{"formula": "delafossite copper indium oxide", "case": "ε_[11-20] = -1.5%, uniaxial", "xc": "r²SCAN", "remark": "without LO-TO splitting", "highest zone-center phonon frequency [cm-1]": 673, "experiment": "unstrained CuInO2 (3-layer polytype, R-3m): highest zone-centre phonon 678 cm⁻¹ (powder, Raman)"}
{"formula": "Ba2Sr2Ca4Si3Ge", "sg": "I4mm", "xc": "PBEsol", "remark": "without LO-TO splitting", "highest zone-center phonon frequency [cm-1]": 243}